Crystal & Symmetry & Case & lab value & Theory & Remark & Result \\
\hline
3R-MoSe2 & - & -0.75% equibiaxial strain in (0001) & - & PBE+D3(BJ) & - & lowest optical phonon frequency at Γ (imaginary shown as negative) 169.1 1/cm \\
GeSi2N4 & #11 & - & - & HSE06@PBE & - & theoretical Eg (direct) 5.481 eV \\
YTaO4 (yttrium tantalum oxide) & #12 & -1% uniaxial strain parallel to [100] & unstrained YTaO4 (P2/c): volume = 12.21 Å³/atom (diffraction) & PET-OMAD-S (machine-learned potential) & - & V/N 15.0 Å³ per atom \\
Al2O3 (aluminum oxide) & #148 & strained +1.5% in shear between [1-100] and [0001] & unstrained Al2O3 (sapphire, R-3c): band gap = 9.0 eV (300 K) & B3LYP & - & theoretical band gap Eg 8.09 eV \\
LiZn4PBi2 & #123 & - & - & GGA-PBEsol & - & V/N 26.5 Å³ per atom \\
In3Ga2Sb4As & R3m & - & - & MACE-MPA-0 (machine-learned potential) & - & VRH shear modulus G 19.87 GPa; isotropic Young's modulus in the Voigt–Reuss–Hill (VRH) scheme 51.79 GPa; c11 76.28 GPa; c12 30.40 GPa; c13 24.72 GPa; c33 83.19 GPa \\
CuF (copper fluoride) & #186 & - & - & PET-OMAD-S (machine-learned potential) & - & V/N 11.0 Å³ per atom \\
cubic BaF2 & - & - & Poisson's ratio = 0.307 (298 K, Hill average of single-crystal elastic constants), longitudinal speed of sound = 4.35 km/s (fluorite, polycrystal), transverse speed of sound = 2.28 km/s (fluorite, polycrystal), Debye temperature = 280.8 K (fluorite, single crystal, 298 K, from elastic constants, from Hill average velocities, ultrasonic pulse) & DFT-LDA & - & Poisson's ratio (Hill) 0.337; polycrystalline longitudinal elastic wave velocity vl 4.560 km/s; transverse acoustic velocity vT in polycrystalline form 2.261 km/s; Debye temperature (elastic) 285.7 K \\
NaGaBr4 (sodium gallium bromide) & #63 & - & - & DFT-LDA & - & theoretical band gap Eg 2.94 eV \\
MgS & P63mc & +1.5% biaxial strain in the (0001) plane & - & r2SCAN+D4 & - & mh* (harmonic average over directions) 0.735 m₀ \\
Al3P2Sb & P3m1 & - & - & PET-OMat-S (machine-learned potential) & without LO-TO splitting & highest phonon wavenumber at q = 0 (without LO–TO splitting) 417 1/cm \\
cubic SrTiO3 & Pm-3m & on the lattice of BaTiO3 & - & MACE-MPA-0 (machine-learned potential) & - & lowest optical phonon frequency at Γ (imaginary shown as negative) -239.8 1/cm \\
Al2GeSiO7 & Cm & - & - & HSE & - & theoretical band gap Eg 5.71 eV \\
InTe (indium telluride) & #194 & +1.5% uniaxial strain parallel to [11-20] & - & PBE+D3(BJ) & - & mean transverse strain ε_trans -0.378 % \\
Bi2FeAlO6 (bismuth iron aluminum oxide) & #146 & +1.5% equibiaxial strain in (0001) & - & MACE-MPA-0 (machine-learned potential) & - & V/N 12.6 Å³ per atom \\
LaTiO2Te & #123 & - & - & MACE-MPA-0 (machine-learned potential) & - & c11 177.6 GPa; c12 156.3 GPa; c13 12.37 GPa; c33 125.9 GPa; c44 -10.31 GPa \\
YCl3 (yttrium chloride) & #176 & -0.8% uniaxial strain parallel to [0001] & - & GGA-PBEsol & - & E(ε) − E(0) 0.143 meV atom⁻¹; uniaxial stress σ (positive in tension) -0.283 GPa \\
Li4CuFeO4 (lithium copper iron oxide) & #10 & - & - & LDA+U & - & magnetization M 0.48 μB per atom \\
Al2GaN3 & Cm & - & - & GGA-PBEsol & - & electron effective mass 0.27 m₀ \\
ordered Mg0.8Zn0.2O & #71 & - & - & SevenNet-l3i5+D3(BJ) (machine-learned potential) & without LO-TO splitting & highest phonon wavenumber at q = 0 (without LO–TO splitting) 602 1/cm \\
ordered In0.4Sc0.6N & #12 & - & - & WC & doubtful: it includes the strain energy of another functional's geometry & E_f -1.15 eV atom⁻¹ \\
Lu4AlNbO10 (lutetium aluminum niobium oxide) & #9 & -1.2% equibiaxial strain in (100) & - & SevenNet-l3i5 (machine-learned potential) & - & V/N 14.0 Å³ per atom \\
Ga2Al2AsSb3 & R3m & - & - & GGA-PBEsol & - & V/N 27.2 Å³ per atom \\
LaTiGe (lanthanum titanium germanide) & #129 & - & - & GGA-PBE & - & E_f -0.60 eV atom⁻¹ \\
wurtzite InP & P63mc & +1% biaxial strain in the (0001) plane & unstrained InP (F-43m): volume = 25.41 Å³/atom (diffraction) & Vashishta (force field) & - & V/N 26.2 Å³ per atom \\
Pr2Mn15Ga2 & R-3m & - & - & GGA-PBE & - & V/N 14.0 Å³ per atom \\
4H-SiC & - & +0.75% equibiaxial strain in (0001) & unstrained SiC (cubic, F-43m): smallest direct gap = 6.0 eV (300 K) & HSE06@PBE & - & theoretical Eg (direct) 4.421 eV \\
ordered W0.5Mo0.5Te2 & #6 & -1% equibiaxial strain in (001) & - & PBE+D3(BJ) & - & N(E) within ~0.4 eV of EF 0.323 states/eV per atom; E(ε) − E(0) 2.111 meV atom⁻¹; ⟨σ∥⟩ (tension positive) -1.326 GPa \\
La2WO6 & Ccce & - & - & PBE0@PBE & - & theoretical Eg (direct) 5.613 eV \\
Ir4Ga3Si (iridium gallium silicide) & #229 & - & - & PET-MAD-S 1.6 (machine-learned potential) & - & lowest optical phonon frequency at Γ (imaginary shown as negative) -39.59 1/cm \\
MgO (magnesium oxide) & #216 & - & MgO (NaCl-type cubic, Fm-3m): bulk modulus = 160 GPa (powder, 300 K, synchrotron XRD in diamond-anvil cell) & PET-OMat-S+D3(BJ) (machine-learned potential) & - & compression modulus 120 GPa \\
Li2SrMgP2O8 & #147 & - & - & SevenNet-0 (machine-learned potential) & - & E_f -2.67 eV atom⁻¹ \\